Computed values

DFT-PBEsol run on hexagonal close-packed Zn (remark: without LO-TO splitting) finished: top zone-centre optical mode = 136 cm^-1 [lab value: highest zone-centre phonon = 4.57 THz, or 152 cm⁻¹ (hcp, 80 K, Γ3+ mode)]
PET-OMAD-S (machine-learned potential) run on Rb₂PdC₂ (space group P-3m1) (remark: without LO-TO splitting) finished: top zone-centre optical mode = 1812 cm^-1 [lab value: highest zone-centre phonon = 1842 cm⁻¹ (powder, Raman)]
DFT-r2SCAN run on TiMo (space group Pm-3m) (remark: without LO-TO splitting) finished: top zone-centre optical mode = 242 cm^-1
PET-OMat-S (machine-learned potential) run on YTe (space group P-6m2) (remark: without LO-TO splitting) finished: top zone-centre optical mode = 170 cm^-1
DFT-PBEsol run on CoAl (space group Pm-3m), on the lattice of IrAl (remark: without LO-TO splitting) finished: top zone-centre optical mode = 239 cm^-1
DFT-r2SCAN run on W₂RhAl₅ (space group P4/mmm) (remark: without LO-TO splitting) finished: top zone-centre optical mode = 380 cm^-1
DFT-PBEsol run on cristobalite-type BPO₄ (space group I-4), under biaxial strain of -1.5% in the (100) plane (remark: without LO-TO splitting) finished: top zone-centre optical mode = 1099 cm^-1
DFT-PBEsol run on TiTaAg2 (space group P-6m2) (remark: without LO-TO splitting) finished: top zone-centre optical mode = 220 cm^-1
PET-OMAD-S (machine-learned potential) run on CaCuO2 (space group P4/mmm), at 20 GPa (remark: without LO-TO splitting) finished: top zone-centre optical mode = 698 cm^-1 [lab value: CaCuO2 (infinite-layer, P4/mmm): highest zone-centre phonon = 573 cm⁻¹ (film, 300 K, infrared reflectivity)]
PET-OMat-S (machine-learned potential) run on Y₂C (space group R-3m) (remark: without LO-TO splitting) finished: top zone-centre optical mode = 374 cm^-1
DFT-PBEsol run on B20 PtAl (space group P2₁3) (remark: without LO-TO splitting) finished: top zone-centre optical mode = 346 cm^-1
DFT-PBEsol run on vacancy-ordered double perovskite Cs₂TeI₆, under 1 GPa (remark: without LO-TO splitting) finished: top zone-centre optical mode = 169 cm^-1
PET-OMAD-S (machine-learned potential) run on KH (space group Fm-3m) (remark: without LO-TO splitting) finished: top zone-centre optical mode = 442 cm^-1
DFT-r2SCAN run on hcp Mg (space group P63/mmc), +1% biaxial strain in the (0001) plane (remark: without LO-TO splitting) finished: top zone-centre optical mode = 263 cm^-1 [lab value: unstrained Mg (hcp, P63/mmc): highest zone-centre phonon = 7.23 THz (290 K, Γ3+ mode, from force-constant fit to measured phonon data)]
DFT-PBEsol run on Ca₂AsBr (space group R-3m) (remark: without LO-TO splitting) finished: top zone-centre optical mode = 235 cm^-1
PET-OMat-S (machine-learned potential) run on WC-type MoP (remark: without LO-TO splitting) finished: top zone-centre optical mode = 402 cm^-1 [lab value: highest zone-centre phonon = 409 cm⁻¹ (single crystal, Raman at room temperature)]
SevenNet-0 (machine-learned potential) run on MgGeN2 (space group R-3m) (remark: without LO-TO splitting) finished: top zone-centre optical mode = 657 cm^-1
DFT-PBEsol run on alpha-LiGaO2 (space group R-3m) (remark: without LO-TO splitting) finished: top zone-centre optical mode = 565 cm^-1
DFT-PBEsol run on MgMoN₂ (space group P6₃/mmc), under biaxial strain of -1% in the (0001) plane (remark: without LO-TO splitting) finished: top zone-centre optical mode = 794 cm^-1
DFT-PBEsol run on MgCdHgS₃ (space group P3m1) (remark: without LO-TO splitting) finished: top zone-centre optical mode = 346 cm^-1
DFT-r2SCAN run on TaMo₂ (space group I4/mmm) (remark: without LO-TO splitting) finished: top zone-centre optical mode = 280 cm^-1
PET-OMAD-S (machine-learned potential) run on MoRu₂Al (space group Fm-3m) (remark: without LO-TO splitting) finished: top zone-centre optical mode = 310 cm^-1
PET-OMAD-S (machine-learned potential) run on WC-type TaC (space group P-6m2) (remark: without LO-TO splitting) finished: top zone-centre optical mode = 480 cm^-1
PET-OMat-S (machine-learned potential) run on WMoN (space group R3m) (remark: without LO-TO splitting) finished: top zone-centre optical mode = 578 cm^-1
DFT-PBEsol run on B2 RhAl, under 1.5 GPa (remark: without LO-TO splitting) finished: top zone-centre optical mode = 295 cm^-1
rev-vdW-DF2 run on Sc3PbC (space group Pm-3m) (remark: without LO-TO splitting) finished: top zone-centre optical mode = 477 cm^-1
PET-MAD-S 1.6 (machine-learned potential) run on B1 PbSe, -2.4% biaxial strain parallel to (001), zero out-of-plane strain (remark: without LO-TO splitting) finished: top zone-centre optical mode = 74 cm^-1 [lab value: unstrained PbSe (Fm-3m): zone-centre TO phonon = 5.4 meV, or 43.6 cm⁻¹ (far-infrared reflection)]
PET-OMAD-S (machine-learned potential) run on B1 NaBr, under 1.5 GPa (remark: without LO-TO splitting) finished: top zone-centre optical mode = 157 cm^-1 [lab value: NaBr (Fm-3m): highest zone-centre phonon = 135 cm⁻¹ (film, far-infrared transmission)]
PET-OMat-S (machine-learned potential) run on AlHfC₂ (space group P-6m2) (remark: without LO-TO splitting) finished: top zone-centre optical mode = 665 cm^-1
rigid-ion Morse (force field) run on TiSiO4 (space group F-43m) (remark: without LO-TO splitting) finished: top zone-centre optical mode = 1058 cm^-1
DFT-PBEsol run on TiAgIrAl (space group F-43m) (remark: without LO-TO splitting) finished: top zone-centre optical mode = 277 cm^-1
Stillinger-Weber (force field) run on CdZn₂SeTe₂ (space group I-4m2) (remark: without LO-TO splitting) finished: top zone-centre optical mode = 302 cm^-1